With DFT-PBEsol, we obtain for In2AlGaSe4 (I-42m) a lowest Γ-point phonon frequency excluding acoustic modes (imaginary reported as negative) of 26.18 cm^-1.
Calculations on NbMo3C2N2 (P-3m1, No. 164) with DFT-r2SCAN yield a DOS within ~0.2 eV of EF of 0.267 states/eV per atom.
With DFT-r2SCAN, we obtain for PbMg4Te3Se2 (C2/m, No. 12) a V/N of 25.7 Å^3/atom.
With WC, we obtain for WPd3 (I4/mmm, No. 139) (uniaxially strained by -1% along [110]) a DOS within ~0.2 eV of EF of 0.649 states/eV per atom and a Fermi velocity averaged over the Fermi surface of 3.926 10⁵ m/s.
With DFT-HSE06, we obtain for Y2AlGaO6 (P21/c, No. 14) a highest zone-center phonon frequency of the computed cell of 710.5 cm^-1 and a mixing energy relative to YGaO3 and YAlO3 in the Pnma structure of 3.729 meV atom⁻¹.
Calculations on ZrW2AlC2 (P63/mmc, No. 194) with PET-OMAD-S (machine-learned potential) yield a formation energy per atom of -0.40 eV per atom.
With DFT-r2SCAN, we obtain for VSe (vanadium(II) selenide) (P63/mmc, No. 194) ((0001) biaxial strain, ε = -0.8%) (remark: not the ground state) a net spin moment of 1.50 Bohr magnetons per atom.
With DFT-HSE06, we obtain for RbAsTe2 (R3m, No. 160) a computed energy gap of 1.18 eV.
Calculations on Pt4Sn (I4/m, No. 87) with DFT (LDA) yield a formation energy per atom of -0.24 eV per atom.
Calculations on zinc blende aluminium nitride with DFT-HSE06 yield a computed minimum direct band gap of 5.569 eV. In the lab, AlN (F-43m) shows a smallest direct gap of 5.93 eV (film, spectroscopic ellipsometry).
With DFT (LDA), we obtain for kesterite Ag2ZnSiS4 (remark: doubtful: it includes the strain energy of another functional's geometry) a formation energy per atom of -0.55 eV per atom.
Calculations on FePd (iron palladium) (I41/amd, No. 141) with DFT-PBEsol yield a lowest Γ-point phonon frequency excluding acoustic modes (imaginary reported as negative) of 164.8 cm^-1.